Simulation summary

At the SevenNet-l3i5 (machine-learned potential) level, a neutral Ti-on-Ir antisite in Ti3Ir2Ga3 [P-62m] (24-atom cell, from the pure elements) shows an E_f of 1.07 eV.
According to B3LYP, F_O (next to 2 Mn and 1 W) in Mn2HfWO8 [Cmmm] (site fraction 1/16) (remark: not the ground state; doubtful) has a calculated largest E_g near the Fermi energy of 0.708 eV and a calculated HOMO-LUMO energy gap ΔE_HL of 0.000 eV.
According to r2SCAN+D3(BJ), a two-dimensional structure of YHBrI [P-3m1] (1-layer-thick film) (remark: doubtful) has a conduction band minimum below the vacuum level of 2.54 eV.
At the r2SCAN+SOC level, KCd2Zn2As3 [R-3m] shows a calculated lowest direct bandgap of 0.198 eV.
At the r2SCAN+rVV10 level, V_Zr^× in Zr4FeCo [I422] (24-atom cell, chemical potentials of the pure elements) shows an E_f of 3.09 eV.
According to rVV10, In_Zr in Zr2Sn2PtS10 [P-3m1] (site fraction 1/6) has a substitution energy of 4.34 eV.
According to GGA-PBEsol, CsAuTe [Pmma] has a calculated lowest direct bandgap of 1.062 eV.
According to AM05, the (10-11) surface of Fe2Sb3 [R-3c] (10.4 Å film) has a WF of 4.31 eV.
According to DFT-LDA, the (100) surface of Mo2RhNi [I4/mmm] (5.6 Å film) has a calculated energy gap of 0.00 eV.
According to HSE, the (010) surface of ordered Mg0.25Zn0.75O [P21/m] (6.0 Å thick) has a calculated lowest direct bandgap of 2.037 eV. Experimentally, Mg0.25Zn0.75O (alloy, P63mc) has a band gap of 3.83 eV (film, optical absorption).
According to HSE, the (101) surface of Ti3Ru2Pt [P4/mmm] (5.9 Å thick) has a density of states within about 0.2 eV of the Fermi energy of 0.360 states/eV per atom.
According to r²SCAN, the (10-11) surface of Ti2N [P-31m] (6.5 Å thick) has an average nearest-neighbor distance of 2.012 Å, a film thickness measured between the outermost atomic centers of 5.563 Å and a minimum interatomic distance of 1.939 Å.